Simulation summary

Cu3AsSe4 (space group Pmn21) was studied in vdW-DF3-opt2, where its calculated band-gap energy equals 0.0 eV. In experiments on Cu3AsSe4 (I-42m), the band gap is 0.88 eV (298 K).
Within DFT-r2SCAN, Co₆PtNi (space group C2/m, #12) (+1.2% [100] uniaxial strain) is found to have a net magnetization of 1.5 μ_B/atom.
MoCrIr6 (space group P4/mmm) was studied in MS-PBEl, where its density of electronic states g(E) within roughly 0.2 eV on either side of the Fermi level equals 0.572 states/eV per atom, its spin polarization near the Fermi level equals 38.91 % and its max. atomic spin moment m_s equals 2.327 μ_B.
Within rev-vdW-DF2, CsAs₄N₃O₆ (space group P6/mmm, #191) is found to have a median energy of optical excitations of 7.028 eV and a harmonic mean of the directional hole effective masses of 2.717 mₑ.
Within SevenNet-l3i5 (machine-learned potential), Nb4Ag (space group I4/m) (on the lattice of Mo4Ag) is found to have a bulk modulus B of 210 GPa.
Within DFT-PBEsol, Fe₅Al₃ (space group Immm, #71) is found to have a formation energy of -0.3 eV atom⁻¹.
Within MACE-MPA-0 (machine-learned potential), YbCoIn₂ (space group Cmcm, #63) is found to have a formation energy of -0.3 eV atom⁻¹.
LaPtAs (space group I4₁md, #109) was studied in DFT-r2SCAN, where its bulk modulus B equals 114 GPa.
W2NbGe2 (space group P4/mbm) was studied in DFT-r2SCAN, where its density equals 12.70 g cm⁻³, its average nearest-neighbor distance equals 2.625 Å, its unit-cell parameter a equals 7.041 Å, its unit-cell edge length c equals 3.195 Å and its mean distance between the tungsten site and the 6 closest atoms equals 2.609 Å.
Within PET-OMat-S (machine-learned potential), Ni₂AgCu₃ (space group P4/mmm, #123) is found to have a bulk modulus B of 146 GPa.
Sr₄CaS₅ (space group I4/mmm, #139) was studied in PET-OMat-S (machine-learned potential), where its stiffness matrix element C44 equals 27.19 GPa, its Voigt-Reuss-Hill Poisson ratio ν_VRH equals 0.229, its aggregate compressional wave velocity V_P equals 5.280 km s⁻¹, its isotropic aggregate V_S equals 3.130 km s⁻¹ and its Debye temperature (elastic) equals 343.9 K.
Within DFT-PBEsol, CsKGe₂Bi₂ (space group P3m1, #156) is found to have a bulk modulus B of 25 GPa.
Within DFT-r2SCAN, YBr₃ (space group P6₃/m, #176) (remark: doubtful: it relaxed to a cell whose proportions differ from the given one's by over 8%) is found to have a volume per atom of 34 A^3/atom.
blue gold (AuIn₂) (-0.75% [111] uniaxial strain) was studied in DFT-HSE06, where its calculated band-gap energy equals 0.0 eV. Measurements on unstrained AuIn2 (Fm-3m) find a band gap of 0 eV (a metal, no gap).
Within BEEF-vdW, GaB₃NP₃ (space group Pm, #6) is found to have a formation energy of 0.0 eV atom⁻¹.
Within LDA+U, SrTiV2O8 (space group P-3m1) (started as P-3) is found to have a calculated band-gap energy of 2.6 eV.
CoPtCu₅ (space group Cm, #8) (-1% (001) biaxial strain) was studied in DFT-PBEsol, where its volume per atom equals 12 A^3/atom.
Hf3Sn (space group Pm-3m) was studied in DFT-r2SCAN, where its density of electronic states g(E) within roughly 0.2 eV on either side of the Fermi level equals 0.752 states/eV per atom and its mean carrier speed at the Fermi energy equals 3.310 10⁵ m/s.
Within DFT-r2SCAN, SmNiSi (space group I41md) is found to have a net magnetization of 1.8 μ_B/atom.
Ca₂LaNbO₆ (space group C2/m, #12) was studied in DFT-HSE06, where its density equals 4.762 g cm⁻³, its average nearest-neighbor distance equals 2.097 Å, its unit-cell parameter a equals 9.943 Å, its length of lattice vector b equals 5.895 Å, its unit-cell edge length c equals 5.786 Å and its conventional unit-cell parameter β equals 123.0 deg.
Within rVV10, hcp Kr (space group P6₃/mmc, #194) (at a pressure of 1.5 GPa) is found to have a stiffness matrix element C33 of 26.97 GPa, a stiffness matrix element C44 of 5.18 GPa and a Voigt-Reuss-Hill Poisson ratio ν_VRH of 0.318.
Within DFT (LDA), LaCd₂SiN (space group Cmcm, #63) (remark: doubtful: it includes the strain energy of another functional's geometry) is found to have a formation energy of -0.3 eV atom⁻¹.
Within DFT (LDA), hexagonal WC (space group P6̄m2, #187) is found to have a density of electronic states g(E) within roughly 0.2 eV on either side of the Fermi level of 0.149 states/eV per atom.
TiVO₄ (space group I4̄m2, #119) (+1.5% (001) biaxial strain) was studied in DFT-PBEsol, where its net magnetization equals 0.2 μ_B/atom.
FeIr₃ (space group I4/mmm, #139) was studied in DFT-PBEsol, where its stiffness matrix element C12 equals 214.7 GPa, its stiffness matrix element C13 equals 200.9 GPa, its stiffness matrix element C33 equals 515.7 GPa, its stiffness matrix element C44 equals 240.4 GPa, its max. atomic spin moment m_s equals 2.414 μ_B and its Voigt-Reuss-Hill Poisson ratio ν_VRH equals 0.238.
Within PET-OMat-S (machine-learned potential), Ni₂Pd₂Sn₃ (space group Amm2, #38) is found to have a formation energy of -0.2 eV atom⁻¹.
Y2NiPdGe (space group Imm2) was studied in PET-OMat-S (machine-learned potential), where its arithmetic mean of the Voigt and Reuss shear moduli equals 29.29 GPa, its isotropic Young's modulus in the Voigt–Reuss–Hill (VRH) scheme equals 79.55 GPa, its Voigt-Reuss-Hill Poisson ratio ν_VRH equals 0.358, its aggregate compressional wave velocity V_P equals 4.344 km s⁻¹, its isotropic aggregate V_S equals 2.043 km s⁻¹ and its Debye temperature (elastic) equals 253.6 K.
Within DFT-r2SCAN, TiBi₂FeO₆ (space group R3, #146) is found to have a volume per atom of 13 A^3/atom.
Within PBEsol+D3(BJ), Au₂InSb (space group P4/mmm, #123) is found to have a density of electronic states g(E) within roughly 0.2 eV on either side of the Fermi level of 0.360 states/eV per atom and a mean carrier speed at the Fermi energy of 10.93 10⁵ m/s.
Pd₂Se₃ (space group R3̄m, #166) was studied in TM, where its density of electronic states g(E) within roughly 0.2 eV on either side of the Fermi level equals 0.543 states/eV per atom.
CaTi2O4 (space group Cmcm) (+1% biaxial strain in the (001) plane, other dimensions held) was studied in DFT-PBEsol, where its density of electronic states g(E) within roughly 0.4 eV on either side of the Fermi level equals 0.433 states/eV per atom, its E_strained − E_unstrained equals 2.710 meV/atom and its average in-plane stress (tensile positive) equals 4.361 GPa.
Ag₃AuHg₂O₈ (space group P1̄, #2) (+2% [100] uniaxial strain) was studied in SevenNet-0 (machine-learned potential), where its E_strained − E_unstrained equals 1.444 meV/atom and its uniaxial stress (tension positive) equals 1.680 GPa.